Calculated properties

- Nb3O7F (Cmmm): PBE calculated E$_{g}$ 1.6 eV [experimental value: band gap = 3.39 eV (powder, UV-Vis diffuse reflectance)]
- Ta2Nb2CN3 (Cm): PET-MAD-S 1.6 (machine-learned potential) Hill-averaged shear modulus G$_{H}$ 130.6 GPa, Young's modulus (Voigt–Reuss–Hill average) 338.2 GPa, ν$_{VRH}$ 0.295, isotropic aggregate V$_{P}$ 6.278 km/s, polycrystalline transverse sound velocity 3.386 km/s, Debye temperature derived from elastic moduli 506.5 K